Calculated properties

With r2SCAN+rVV10, we obtain for triclinic C6H13Cl2NO2PtS [P-1] a heat of formation of -0.27 eV per atom.

With r2SCAN+rVV10, we obtain for triclinic C13H11NO5 [P-1] a bulk elastic modulus of 16 GPa.

With r2SCAN meta-GGA, we obtain for Ti5In2Bi [I4/mmm] a heat of formation of -0.21 eV per atom.

Calculations on rhombohedral Ca2YAg9 [R-3m] with r2SCAN meta-GGA yield an unscreened plasma energy of the conduction electrons of 4.62 eV, a smallest principal Drude plasma energy ħω_p of 4.24 eV, a lowest plasmon excitation energy of 8.32 eV, a −ε′/ε″ (633 nm) of 2.2, an α_s (opaque sample) of 22 % and a visible light transmittance of a 10 nm film of 52 %.

Calculations on La2Zn2Al [C2/m] with r2SCAN meta-GGA yield a bulk elastic modulus of 50 GPa.

With r2SCAN meta-GGA, we obtain for the 99Ru Mössbauer resonance in hexagonal LaRuZn [P-62m] a mean isomer shift δ with respect to metallic ruthenium of -0.13 mm/s.

With r2SCAN+rVV10, we obtain for Cs4SeF2 [Cmcm] an atomic volume of 33.5 Å3/atom.

Calculations on tetragonal NiIr5Ga4 [P4/mmm] with r2SCAN meta-GGA yield a lightness (L*) of 78, an a* of 0.00, a b* value of 2 and a chroma (C*_ab) of 2.

In the lab, Rb6Ta4S25 (C2/c) shows a band gap of 2.35 eV (powder, diffuse reflectance). Calculations on monoclinic Rb6Ta4S25 [C2/c] with HSE06 hybrid DFT yield a calculated bandgap of 2.37 eV.

With r2SCAN meta-GGA, we obtain for Ir2AuZn8 [Cmmm] an interband ε_2 at 0.5 eV of 71, an interband ε_2 at 0.75 eV of 43, an interband ε_2 at 1 eV of 44, an interband ε_2 at 1.25 eV of 35, an interband ε_2 at 1.5 eV of 23 and an interband ε_2 at 2 eV of 16.

Calculations on V6Zn [R-3] with r2SCAN meta-GGA yield an atomic volume of 13.5 Å3/atom.

Calculations on monoclinic Hf2PtAs [P21/m] with r2SCAN meta-GGA yield a spectral reflectance R(λ) at 450 nm of 43 %, a spectral reflectance R(λ) at 550 nm of 42 %, a spectral reflectance R(λ) at 633 nm of 42 % and a spectral reflectance R(λ) at 650 nm of 42 %.